First-principles data

PET-OMat-S (machine-learned potential) gives MoTi [Pmmn, #59] a mean atomic volume of 16.2 Å3/atom.
r2SCAN meta-GGA predicts that Al₃HfNiPt₂Zr₂ [Amm2, #38] has an electronic DOS in a window of about ±0.4 eV centered on the Fermi energy of 0.369 states/eV per atom.
HISS+SOC predicts that a (001) slab of Mg₂ZnZr₂ (ca. 10 Å thick, in the ordered crystal's own setting, outermost Mg sites occupied by Cd) has an E_vac − EF of 3.48 eV.
SevenNet-l3i5 (machine-learned potential) gives the Co₂Ga₅La(100) surface [Immm, #71] (4.0 Å thick layer) a surface energy γ of 1.08 J m⁻².
HSE06 hybrid DFT predicts that Mo₄Nb [Fmmm, #69] has an electronic DOS in a window of about ±0.2 eV centered on the Fermi energy of 0.423 states/eV per atom.
vdW-DF gives the CuHf₄Zn(110) surface [P4/mmm, #123] (8.9 Å thick layer) (remark: doubtful: it includes the strain energy of another functional's geometry) a surface energy γ of 1.98 J m⁻².
HSE06+D3 predicts that S₄TeZr [C2/m, #12] has a mean spacing of neighbouring layers of 5.989 Å.
HSE06 hybrid DFT predicts that a neutral Al vacancy (5-fold site) in La2Zn5Al3 [P-4m2] (30-atom cell, from the pure elements) (remark: doubtful: it includes the strain energy of another functional's geometry) has an energy of formation of 1.36 eV.
HSE06 hybrid DFT predicts that S incorporated on the Se sublattice (S_Se) (site 2 of 3) in CdSe₃Te₃Zn₅ [Cm, #8] (1 out of 9) has a calculated largest eigenvalue gap in the neighborhood of the Fermi level of 1.851 eV and a calculated E_LUMO − E_HOMO of 1.851 eV.
DFT (PBEsol) predicts that Co₃Ir₃Nb₂ [Amm2, #38] has a mean atomic volume of 13.3 Å3/atom.
HSE06 hybrid DFT predicts that the (100) surface of TiRu4Ge3 [I4/mmm] (4.2 Å film) has a calculated VBM–CBM gap of 0.00 eV.
DFT (PBEsol) gives Mo₃Ru₇W₃ [R3m, #160] an electronic DOS in a window of about ±0.4 eV centered on the Fermi energy of 1.006 states/eV per atom.
DFT (PBEsol) gives Nb2Mo3 [P4/mmm] an elastic modulus C33 of 423.1 GPa, an elastic modulus C44 of 78.98 GPa, a ν (Hill average) of 0.318, a longitudinal wave speed cL in a polycrystal of 6.202 km s⁻¹, a transverse elastic wave velocity in the polycrystal of 3.206 km s⁻¹ and a Debye temperature from elastic constants of 422.9 K. In experiments on Nb0.4Mo0.6 (alloy, bcc, Im-3m), the Debye temperature is 429 K (calorimetric).
r2SCAN meta-GGA gives As incorporated on the P sublattice (As_P) in H₂MnPCO₆ [C2/m, #12] (1 out of 4) a net spin magnetic moment per cell of 20 Bohr magnetons and a max. atomic spin moment ms of 4.423 Bohr magnetons.
DFT (PBEsol) predicts that the ordered Hf₀.₅Zr₁.₅N(010) surface [Amm2, #38] (7.6 Å thick layer) has an E_vac − EF of 3.38 eV.
r2SCAN+SOC predicts that Nb₂Sn₃Zr₃ [P6₃/mcm, #193] has an electronic DOS in a window of about ±0.4 eV centered on the Fermi energy of 0.640 states/eV per atom.
HSE06 hybrid DFT predicts that the Hf₃Lu₄O₁₂(001) surface [P1̄, #2] (12.4 Å thick layer) has an avg. NN distance rNN of 2.047 Å, a film thickness measured between the outermost atomic centers of 11.61 Å and a minimum nearest-neighbour distance of 1.953 Å.
DFT (PBEsol) gives the (101) surface of Ti3Ir2Pt [P4/mmm] (11.1 Å film) a surface energy γ of 2.61 J m⁻².
DFT (PBEsol) predicts that the Al₂Fe₃(010) surface [Fdd2, #43] (9.2 Å thick layer) has an electronic DOS in a window of about ±0.2 eV centered on the Fermi energy of 0.786 states/eV per atom, a degree of spin polarisation around EF of -36.90 % and a max. atomic spin moment ms of 2.378 Bohr magnetons.
Stillinger-Weber (force field) predicts that Cd4HgS4Se [Imm2] has a GH of 35.50 GPa, a Young's modulus (Voigt–Reuss–Hill average) of 88.94 GPa, a ν (Hill average) of 0.253, a longitudinal wave speed cL in a polycrystal of 4.380 km s⁻¹, a transverse elastic wave velocity in the polycrystal of 2.519 km s⁻¹ and a Debye temperature from elastic constants of 283.2 K.
DFT (PBEsol) predicts that a neutral As-on-Al antisite (As_Al) in Al₂As₄BGa [Pmm2, #25] (periodic cell with 64 atoms) (remark: doubtful) has a net spin magnetic moment per cell of 0.208 Bohr magnetons and a max. atomic spin moment ms of 0.020 Bohr magnetons.
DFT (PBEsol) gives CHf₂In [R3m, #160] an electronic DOS in a window of about ±0.2 eV centered on the Fermi energy of 0.246 states/eV per atom and a ⟨vF⟩ of 6.191 10⁵ m/s.
SevenNet-0 (machine-learned potential) predicts that Co₂CuNi [R3m, #160] (remark: without LO-TO splitting) has an ω_max(Γ) of 238 1/cm.
PET-OMAD-S (machine-learned potential) gives a neutral In-on-S antisite (In_S) (site 4 of 4) in InNb₆S₈ [P3, #143] (30-atom supercell, elemental reference states) an energy of formation of 3.14 eV.
DFT (PBEsol) predicts that the MoTa₅W₆(001) surface [Immm, #71] (20.3 Å thick layer) has a surface energy γ of 3.21 J m⁻².
DFT-LDA gives the Al₂LaY(110) surface [P4/mmm, #123] (20.6 Å thick layer) an electronic DOS in a window of about ±0.2 eV centered on the Fermi energy of 0.542 states/eV per atom.
MACE-MPA-0 (machine-learned potential) predicts that NbPt₂ [Immm, #71] has a mean atomic volume of 16.3 Å3/atom. When it is measured, the volume is 15.60 Å³/atom (diffraction).
MS-PBEl predicts that the AgAl(001) surface [Fd3̄m, #227] (8.0 Å thick layer) (remark: doubtful: it includes the strain energy of another functional's geometry) has a surface energy γ of 1.11 J m⁻².
DFT (PBEsol) predicts that La₂OS₂ [Cmc2₁, #36] has a ΔEf of -2.71 eV atom⁻¹.
HSE06 hybrid DFT gives a neutral Pb monovacancy (V_Pb) (site 1 of 5) in ordered PbS₀.₆Se₀.₂Te₀.₂ [Imm2, #44] (30-atom supercell, elemental reference states) (remark: doubtful: it includes the strain energy of another functional's geometry) an energy of formation of 2.30 eV.
r2SCAN+rVV10 predicts that ordered W₀.₅Mo₀.₅Se₁.₂₅Te₀.₇₅ [Pm, #6] has a unit-cell edge length a of 5.866 Å, a cell parameter along the b axis of 3.395 Å and a c lattice constant of 13.68 Å.
r2SCAN meta-GGA gives S incorporated on the N sublattice (S_N) (next to 6 W) in C₂N₃V₂W₃ [P3m1, #156] (1 out of 12) an electronic DOS in a window of about ±0.4 eV centered on the Fermi energy of 0.274 states/eV per atom.